Compound & Symmetry & System & Theory & Result & expt. \\
\hline
HoVO3 & Pnma & - & r²SCAN+U & V/N 11.1 Å^3/atom & volume 11.35 Å³/atom (diffraction) \\
Ca(BH$_{4}$)$_{2}$ (calcium borohydride) & C2, monoclinic & - & r²SCAN & heat of formation -0.38 eV atom⁻¹ & - \\
Fe$_{2}$PtSn & I4/mmm, tetragonal & - & r²SCAN & heat of formation -0.02 eV atom⁻¹ & - \\
NaCrGe$_{2}$O$_{6}$ pyroxene & - & - & r²SCAN & crystallographic density D$_{x}$ 4.60 g cm⁻³; signed distance to the hull of all other phases (positive above) -2 meV atom⁻¹; cohesive energy E$_{c}$ 4.97 eV atom⁻¹ & - \\
SrN (strontium mononitride) & C2/m, monoclinic & - & r²SCAN+rVV10 & heat of formation -0.74 eV atom⁻¹ & - \\
V$_{3}$NiH$_{8}$ & Pm-3m, cubic & - & r²SCAN & V/N 6.4 Å^3/atom & - \\
Na$_{4}$SiSe$_{4}$ & P4$_{2}$/nmc, tetragonal & - & r²SCAN+rVV10 & V/N 29.6 Å^3/atom & Na4SiSe4 (Pnma): volume 25.83 Å³/atom (294 K, diffraction) \\
Na4Ba3S5 & R-3m & - & r²SCAN+rVV10 & magnetic moment 0.00 μB per atom & - \\
RbCuCl4 & C2/c & - & r²SCAN+rVV10 & magnetic moment 0.00 μB per atom & - \\
LuCo$_{5}$ & P6/mmm, hexagonal & - & r²SCAN & ferromagnetic stabilization energy at fixed geometry 107.7 meV per magnetic atom; shift in FM stabilisation energy relative to antiparallel order for each 1% of volume expansion -1.95 meV per magnetic atom; volume change on going from antiparallel to parallel spin order -1.25 %; ratio of magnetic moment magnitudes, parallel to antiparallel spin order 1.07 & - \\
Zr$_{2}$Ni$_{2}$Sn & P4$_{2}$/mnm, tetragonal & - & r²SCAN & heat of formation -0.60 eV atom⁻¹ & - \\
Cu2BeS2 & I-42d & - & HSE & V/N 14.5 Å^3/atom & - \\
KCoO2 & I-42d & - & r²SCAN & largest atomic magnetic moment 2.54 Bohr magnetons; saturation magnetization 0.00 T; energy gain of the FM state over the most stable alternative spin configuration -311 meV per magnetic atom & - \\
post-aragonite SrCO3 & Pmmn & - & HSE & V/N 11.9 Å^3/atom & SrCO3 (Pnma): volume 12.76 Å³/atom (diffraction) \\
LiTa$_{2}$O$_{5}$(OH) & Pmn2$_{1}$, orthorhombic & - & r²SCAN+rVV10 & magnetic moment 0.00 μB per atom & - \\
NiO(OH) (nickel oxyhydroxide) & Cm, monoclinic & - & HSE & bandgap calculated with the HSE06 hybrid functional 1.72 eV & NiO(OH) (phase not stated): optical gap 1.75 eV (approximate, n-type, charged electrode material, optical absorption) \\
U$_{2}$ZrB$_{2}$N$_{3}$ & Cmmm, orthorhombic & - & r²SCAN & V/N 11.8 Å^3/atom & - \\
RbCoO$_{2}$ & Pna2$_{1}$, orthorhombic & transition: Néel & r²SCAN+U fit to orders & molecular-field Néel point (fit to ordered spin states) 1086 K; θ$_{CW}$ (fit to energies of magnetic configurations) -1180 K; magnon bandwidth W from a fit to the energies of magnetic configurations 139 meV; spin-wave velocity v$_{sw}$ from exchange constants fitted to different magnetic orders 43.4 km s⁻¹ & - \\
AgFe2O4 & P2/m & - & r²SCAN+U & V/N 13.6 Å^3/atom & - \\
LuNbPd$_{2}$Sn$_{2}$ & I-42d, tetragonal & - & r²SCAN & crystallographic density D$_{x}$ 9.35 g cm⁻³; signed distance to the hull of all other phases (positive above) -1 meV atom⁻¹; cohesive energy E$_{c}$ 4.91 eV atom⁻¹ & - \\
AgTlPo & Pnma, orthorhombic & - & r²SCAN+rVV10 & shear elastic modulus 10 GPa; elastic modulus (E) 28 GPa & - \\
NH4CdCl3-type strontium hafnium selenide & - & - & r²SCAN+rVV10 & V/N 25.4 Å^3/atom & - \\
LiInSnF6 & Pc & - & r²SCAN & crystallographic density D$_{x}$ 4.27 g cm⁻³; cohesive energy E$_{c}$ 4.09 eV atom⁻¹ & - \\
RbKNb2O6 & R3m & - & r²SCANh & heat of formation -2.74 eV atom⁻¹ & - \\